First-principles data

## tetragonal ZnIBr in I-42d, tetragonal
DFT-r2SCAN results
volume: 65.1 Å³ per atom

## Ca2Cu3O5 in Cmmm
DFT-r2SCAN results
volume: 11.7 Å³ per atom

## rhombohedral ordered Mg0.5Cd0.5Be2As2 in R3m, rhombohedral
DFT-HSE06 results
volume: 17.1 Å³ per atom

## trigonal TaMnSb2 in P-3m1, trigonal
DFT-r2SCAN results
volume: 21.8 Å³ per atom

## tetragonal lead tetrafluoride (PbF4) in I4/mmm, tetragonal
r2SCAN+rVV10 results
volume: 14.1 Å³ per atom
lab value: volume = 14.48 Å³/atom (diffraction)

## trigonal NiMnTe2 in P-3m1, trigonal
DFT-r2SCAN results
volume: 21.7 Å³ per atom

## tetragonal SrLaF5 in I4_1md, tetragonal
DFT-r2SCAN results
volume: 13.9 Å³ per atom

## spinel manganese ferrite
r2SCAN+U results
volume: 11.1 Å³ per atom
lab value: volume = 10.96 Å³/atom (diffraction)